Simulation summary

We ran r²SCAN+rVV10 on trigonal TiMo$_{3}$Se$_{2}$Te$_{6}$ in #156 (+2% uniaxial strain along [1-100]) and found that its length of lattice vector a is 3.577 Å, its lattice constant c is 27.54 Å, its calculated density is 6.938 g/cm³, its ⟨d$_{NN}$⟩ is 2.669 Å, its shortest center-to-vertex distance in the Ti coordination polyhedron is 2.535 Å and its distance from Ti to its farthest first-shell neighbor is 2.798 Å. When LiMgBN2 in I-4m2 is calculated with r²SCAN, the length of lattice vector a is 3.757 Å, the lattice constant c is 8.871 Å, the calculated density is 1.859 g/cm³ and the ⟨d$_{NN}$⟩ is 1.632 Å. As measured, LiMgBN2 (tetragonal) has a density of 1.81 g/cm³ (X-ray density). When CsLiCl2 in P4/nmm is calculated with HSE06, the length of lattice vector a is 4.919 Å, the lattice constant c is 9.558 Å, the calculated density is 3.026 g/cm³ and the ⟨d$_{NN}$⟩ is 2.690 Å. We ran PBEsol on Pd3Ag in Pmm2 and found that its length of lattice vector a is 2.736 Å, its cell length b is 4.584 Å, its lattice constant c is 4.806 Å, its calculated density is 11.77 g/cm³ and its ⟨d$_{NN}$⟩ is 2.736 Å. We ran rVV10 on monoclinic V$_{2}$CdCl$_{6}$ in #12 (remark: not the ground state) and found that its length of lattice vector a is 13.08 Å, its cell length b is 3.725 Å, its lattice constant c is 8.642 Å, its calculated density is 3.431 g/cm³, its ⟨d$_{NN}$⟩ is 2.517 Å and its ∠(a, c) of the conventional cell is 101.0 degrees. We ran r²SCAN on tetragonal MgNaAgSnS$_{4}$ in #82 (+1.6% uniaxial strain along [001]) and found that its length of lattice vector a is 5.937 Å, its lattice constant c is 11.34 Å, its calculated density is 3.342 g/cm³, its ⟨d$_{NN}$⟩ is 2.474 Å, its shortest center-to-vertex distance in the S coordination polyhedron is 2.411 Å and its distance from S to its farthest first-shell neighbor is 2.685 Å. We ran r²SCAN on tetragonal AlB$_{2}$N$_{3}$ in #119 (-0.5% biaxial strain in the (001) plane) and found that its length of lattice vector a is 2.699 Å, its lattice constant c is 11.92 Å, its calculated density is 3.465 g/cm³, its ⟨d$_{NN}$⟩ is 1.644 Å, its shortest center-to-vertex distance in the B coordination polyhedron is 1.608 Å and its distance from B to its farthest first-shell neighbor is 1.615 Å. When C38-type MnAlGe (-2% uniaxial strain along [001]) is calculated with r²SCAN, the length of lattice vector a is 3.879 Å, the lattice constant c is 5.858 Å, the calculated density is 5.824 g/cm³, the ⟨d$_{NN}$⟩ is 2.492 Å, the shortest center-to-vertex distance in the Mn coordination polyhedron is 2.544 Å and the distance from Mn to its farthest first-shell neighbor is 2.743 Å. When unstrained MnAlGe (tetragonal, P4/nmm) is measured, a = 3.91, c = 5.943 Å (X-ray diffraction) and the density is 5.65 g/cm³. We ran r²SCAN+D3(BJ) on rhombohedral TeSe$_{2}$ in #166 and found that its length of lattice vector a is 3.934 Å, its lattice constant c is 18.74 Å, its calculated density is 5.663 g/cm³, its ⟨d$_{NN}$⟩ is 2.814 Å, its shortest center-to-vertex distance in the Te coordination polyhedron is 2.814 Å and its distance from Te to its farthest first-shell neighbor is 2.814 Å. We ran r²SCAN on trigonal InAl$_{5}$As$_{4}$Sb$_{2}$ in #156 and found that its length of lattice vector a is 4.159 Å, its lattice constant c is 20.68 Å, its calculated density is 4.250 g/cm³ and its ⟨d$_{NN}$⟩ is 2.530 Å. When rhombohedral Li$_{3}$MoO$_{3}$F$_{3}$ in #146 (+1% biaxial strain in the (0001) plane) is calculated with r²SCAN, the length of lattice vector a is 5.091 Å, the lattice constant c is 13.80 Å, the calculated density is 3.567 g/cm³, the ⟨d$_{NN}$⟩ is 1.894 Å, the shortest center-to-vertex distance in the F coordination polyhedron is 1.975 Å and the distance from F to its farthest first-shell neighbor is 2.132 Å. We ran r²SCAN on orthorhombic Si$_{4}$C$_{3}$Ge in #25 (+2% biaxial strain in the (001) plane) and found that its length of lattice vector a is 3.185 Å, its cell length b is 6.884 Å, its lattice constant c is 4.601 Å, its calculated density is 3.638 g/cm³, its ⟨d$_{NN}$⟩ is 1.975 Å and its shortest center-to-vertex distance in the Ge coordination polyhedron is 2.316 Å. When AgAlSe2 in P3m1 (-1.5% uniaxial strain along [1-100]) is calculated with HSE06, the length of lattice vector a is 3.686 Å, the lattice constant c is 7.163 Å, the calculated density is 5.711 g/cm³, the ⟨d$_{NN}$⟩ is 2.530 Å, the shortest center-to-vertex distance in the Al coordination polyhedron is 2.498 Å and the distance from Al to its farthest first-shell neighbor is 2.622 Å. Measurements on unstrained AgAlSe2 (chalcopyrite, I-42d) find a density of 5.07 g/cm³ (X-ray). When trigonal Cu$_{2}$HfP$_{2}$ in #164 is calculated with r²SCAN, the length of lattice vector a is 3.781 Å, the lattice constant c is 6.135 Å, the calculated density is 8.033 g/cm³, the ⟨d$_{NN}$⟩ is 2.371 Å, the shortest center-to-vertex distance in the Cu coordination polyhedron is 2.299 Å and the distance from Cu to its farthest first-shell neighbor is 2.381 Å. As measured, it has a = 3.799, c = 6.16 Å (powder). When rhombohedral NaMoCl$_{6}$ in #148 (+3% uniaxial strain along [0001]) is calculated with r²SCAN, the length of lattice vector a is 6.296 Å, the lattice constant c is 18.05 Å, the calculated density is 2.666 g/cm³, the ⟨d$_{NN}$⟩ is 2.400 Å, the shortest center-to-vertex distance in the Cl coordination polyhedron is 2.338 Å and the distance from Cl to its farthest first-shell neighbor is 2.338 Å. We ran r²SCAN+rVV10 on HfSeTe in P3m1 (at 1.5 GPa) and found that its length of lattice vector a is 3.826 Å, its lattice constant c is 6.336 Å, its calculated density is 7.959 g/cm³, its ⟨d$_{NN}$⟩ is 2.728 Å, its shortest center-to-vertex distance in the Hf coordination polyhedron is 2.657 Å and its distance from Hf to its farthest first-shell neighbor is 2.870 Å.